Simulation summary

We ran SevenNet-0 (machine-learned potential) on NaLaZr$_2$O$_6$ (sodium lanthanum zirconium oxide) [Imm2, #44] and found that its atomic volume is 13.9 Å3/atom.
When LaY$_5$Al$_2$O$_{12}$ (lanthanum yttrium aluminum oxide) [Cm, #8] is calculated with DFT (PBEsol), the mixing energy relative to La$_3$AlO$_6$ and Y$_3$AlO$_6$ in the Cmc21 structure is 9.717 meV atom⁻¹.
When rock-salt ScSb [Fm-3m] is calculated with DFT (PBE), the atomic volume is 25.4 Å3/atom. Experiment gives it a volume of 25.14 Å³/atom (diffraction).
When In substituting for Cd in Mg3CdS4 [R3m] (under -1.5% of biaxial strain in the (111) plane, 1 in 4) is calculated with DFT (PBEsol), the substitution energy is 1.27 eV.
We ran AM05 on a neutral $\mathrm{V_{Hf}}$ center in Ti$_2$HfCN$_2$ [P-3m1, #164] (24-atom cell, from the pure elements) (remark: doubtful: it includes the strain energy of another functional's geometry) and found that its defect formation enthalpy ΔH$_f$ is 3.88 eV.
We ran PBE+D3(BJ) on ZrMo$_3$Se$_3$Te$_5$ [Pm, #6] and found that its average interlayer spacing is 12.96 Å.
We ran r2SCAN meta-GGA on a BaCdPF(100) slab [P4/nmm, #129] (6.6 Å film) and found that its electron affinity χ is 2.71 eV.
We ran MACE-MPA-0 (machine-learned potential) on Sc$_2$AlN$_3$ (scandium aluminum nitride) [C2/m, #12] and found that its atomic volume is 10.5 Å3/atom.
When a $\mathrm{N_{C}}$ center in 2H-SiC [P6$_3$mc, #186] (1 in 24) is calculated with BLYP (remark: doubtful), the net magnetic moment of the simulation cell (spin only) is 0.007 μ_B and the largest local magnetic moment (spin contribution) is 0.000 μ_B.
When ordered In$_{0.75}$Ga$_{0.25}$Te [I422, #97] is calculated with DFT-LDA, the frequency of the highest optical mode at Γ in the computed cell is 188.7 cm⁻¹.
We ran DFT (PBE) on a (11-20)-oriented surface of CoNiSi$_4$ (cobalt nickel silicide) [R-3m, #166] (5.7 Å film) and found that its average DOS within approximately ±0.2 eV of the Fermi level is 0.599 states/eV per atom.
When a Cd$_3$Se$_2$Te(110) slab [Cmc2$_1$, #36] (13.0 Å film) is calculated with r2SCAN meta-GGA, the valence band maximum below the vacuum level is 5.84 eV.
We ran DFT (PBE) on a neutral $\mathrm{V_{Ga}}$ center (next to 4 As) in GaInAsSb [P3m1, #156] (36-atom cell) (remark: doubtful: the moment doesn't fit the electron count, so bands are partly filled on this k-mesh) and found that its net magnetic moment of the simulation cell (spin only) is 0.778 μ_B and its largest local magnetic moment (spin contribution) is 0.092 μ_B.
When SnSi3O8 [Cmmm] is calculated with DFT (PBE), the calculated widest band gap in the vicinity of the Fermi level is 3.756 eV and the calculated HOMO-LUMO energy gap ΔE$_{HL}$ is 3.756 eV.
We ran DFT (PBEsol) on a $\mathrm{Hg_{Ga}}$ center (site 3 of 3) in ordered Ga$_{1.5}$Al$_{0.5}$O$_3$ [R3, #146] (1 in 12) and found that its substitution energy is 6.27 eV.
We ran DFT (PBE) on a $\mathrm{P_{O}}$ center (site 2 of 4) in HfZrTi$_2$O$_8$ (hafnium zirconium titanium oxide) [Cmm2, #35] (6.25% P) and found that its net magnetic moment of the simulation cell (spin only) is 1 μ_B and its largest local magnetic moment (spin contribution) is 0.795 μ_B.
When a (11-20)-oriented surface of BaCaGa$_4$P$_4$ (barium calcium gallium phosphide) [P-3m1, #164] (7.9 Å film) is calculated with DFT (PBE), the electron affinity χ is 3.13 eV.
We ran MACE-MPA-0 (machine-learned potential) on ZrTiV$_2$Co$_4$Si$_4$ [Pm, #6] and found that its atomic volume is 13.1 Å3/atom.
We ran r2SCAN meta-GGA on a HfNF(110) slab [F-43m, #216] (16.3 Å film) and found that its valence band maximum below the vacuum level is 5.15 eV.
When Rb$_2$AgInBr$_3$Cl$_3$ [Fmm2, #42] is calculated with revPBE+D3(BJ), the atomic volume is 30.9 Å3/atom.
We ran DFT (PBEsol) on a neutral $\mathrm{W_{Ag}}$ center in W$_3$Ag intermetallic [Pm-3m, #221] (32-atom cell) and found that its average DOS within approximately ±0.4 eV of the Fermi level is 0.663 states/eV per atom.
We ran DFT-LDA on a (100)-oriented surface of TiSe (titanium selenide) [Pnma, #62] (12.8 Å film) and found that its E$_{vac}$ − E$_F$ is 4.98 eV.
When Hg substituting for In (6-fold site) in InGaO3 [Cm] (1 in 6) is calculated with PBE0, the calculated HOMO-LUMO energy gap ΔE$_{HL}$ is 1.952 eV, the net magnetic moment of the simulation cell (spin only) is 1 μ_B and the largest local magnetic moment (spin contribution) is 0.247 μ_B.
When a sheet of CdZnCl4 [P2/m] (2 layers) is calculated with PBE+D3(BJ), the avg. NN distance r$_{NN}$ is 2.511 Å, the z$_{max}$ − z$_{min}$ of the atomic positions is 8.765 Å and the average interlayer spacing is 5.889 Å.